Calculated properties

Task: estimate the r2SCAN+rVV10 result for La2SbN [#129].
Answer: volume 26.8 Å³ per atom

Q: What does r2SCAN give for the hafnium tin nitride Hf4Sn2N3 [#166]?
A: The volume is 16.8 Å³ per atom.

Task: estimate the r2SCAN+rVV10 result for the gold vanadium oxide AuVO4 [#11].
Answer: volume 14.0 Å³ per atom

Task: estimate the r2SCAN result for Mg2NdSbO6 [#148].
Answer: volume 13.2 Å³ per atom

Task: estimate the r2SCAN result for Ta2Ru2LaSr3O12 [#2].
Answer: volume 12.7 Å³ per atom

Q: What does r2SCAN give for the tin vanadium oxide Sn3V4O16 [#2]?
A: The volume is 13.6 Å³ per atom.

Experimentally, ZnN2H4 (I41/acd) has a volume of 8.73 Å³/atom (diffraction).
Q: What does HSE06 give for ZnN2H4 [#122]?
A: The volume is 10.4 Å³ per atom.

Task: estimate the r2SCAN+rVV10 result for ordered GaAl2O5 [#58].
Answer: volume 11.9 Å³ per atom

Q: What does r2SCAN give for the vanadium nitride V12N13 [#187]?
A: The volume is 8.5 Å³ per atom.

Task: estimate the r2SCAN+rVV10 result for Al5LiAs4TeSe [#26].
Answer: volume 23.8 Å³ per atom

Task: estimate the r2SCAN+rVV10 result for Cd2SiTe4 [#82].
Answer: volume 32.4 Å³ per atom

Task: estimate the r2SCAN+rVV10 result for YTlTeSe [#11].
Answer: volume 31.3 Å³ per atom

Task: estimate the r2SCAN result for MoW2GeSi5 [#65].
Answer: volume 13.7 Å³ per atom

Task: estimate the r2SCAN result for Sc5Zr11HgB30Bi [P3m1].
Answer: volume 11.1 Å³ per atom

Q: What does r2SCAN give for LiB5C27N4 [#25]?
A: The volume is 9.5 Å³ per atom.

Q: What does r2SCAN give for LaPd4B [P6/mmm]?
A: The volume is 16.6 Å³ per atom.

Q: What does r2SCAN give for the nickel iridium nitride Ni4IrN [#65]?
A: The volume is 10.8 Å³ per atom.

In experiments on Ag (Fm-3m), the volume is 17.05 Å³/atom (293 K, diffraction).
Task: estimate the r2SCAN+rVV10 result for Ag [#162].
Answer: volume 17.8 Å³ per atom

When Cs6InAs3 (P21/m) is measured, the volume is 39.83 Å³/atom (diffraction).
Task: estimate the r2SCAN+rVV10 result for the cesium indium arsenide Cs6InAs3 [#11].
Answer: volume 39.0 Å³ per atom

Task: estimate the r2SCAN+rVV10 result for the cesium niobium selenide CsNbSe2 [#194].
Answer: volume 25.1 Å³ per atom

Q: What does HSE06 give for AlLaSrBaO5 [#69]?
A: The volume is 14.9 Å³ per atom.

Task: estimate the r2SCAN+rVV10 result for the cesium terbium bromide CsTbBr4 [#2].
Answer: volume 34.6 Å³ per atom

Task: estimate the r2SCAN result for CuHgBeGaTe4 [I-4].
Answer: volume 27.9 Å³ per atom

Task: estimate the r2SCAN result for Cu2Th3S7 [P63].
Answer: volume 21.0 Å³ per atom

Task: estimate the r2SCAN+rVV10 result for the Pt-Bi compound Pt2Bi [#194].
Answer: volume 18.8 Å³ per atom

Q: What does r2SCAN give for the Fe-Pd-Al compound Fe3PdAl4 [#123]?
A: The volume is 13.0 Å³ per atom.

Q: What does r2SCAN give for Zr3ScC3Br2 [#11]?
A: The volume is 17.1 Å³ per atom.

Task: estimate the PBEsol result for the calcium copper telluride Ca4Cu2Te3 [#164].
Answer: volume 26.7 Å³ per atom

Q: What does r2SCAN give for the strontium gadolinium osmium oxide Sr2GdOsO6 [#12]?
A: The volume is 14.1 Å³ per atom.

Task: estimate the r2SCAN result for WC-type RuB.
Answer: volume 10.1 Å³ per atom

Q: What does PBEsol give for Fe3Co3B2Sb [P42/mcm]?
A: The volume is 11.1 Å³ per atom.

When Al2BaSi2O8 (P21/c) is measured, the volume is 14.35 Å³/atom (diffraction).
Q: What does PBEsol give for Al2BaSi2O8 [#93]?
A: The volume is 16.7 Å³ per atom.